Computed values

Calculations on Zn2PbGeO6 [R3, rhombohedral] with GW (G0W0@PBE) (remark: doubtful: the step to a band edge, which was taken from another method's bands, may not hold here) yield a computed lowest direct bandgap of 1.256 eV.
Calculations on Ti3SiO8 [C2/m, monoclinic] with r2SCAN yield a computed lowest direct bandgap of 1.874 eV.
Calculations on WMoS2Se2 [P3m1, trigonal] (under biaxial strain of +2% in the (0001) plane, other dimensions fixed) with HSE06@PBE yield a computed lowest direct bandgap of 1.434 eV. In the lab, WMoS2Se2 (alloy, P63/mmc) shows an optical gap of 1.74 eV (nanostructure, UV-Vis absorbance).
Calculations on SnSi5C6 [P3m1] (+4.5% uniaxial strain along [0001], other dimensions held) with PBEsol yield a computed lowest direct bandgap of 1.649 eV.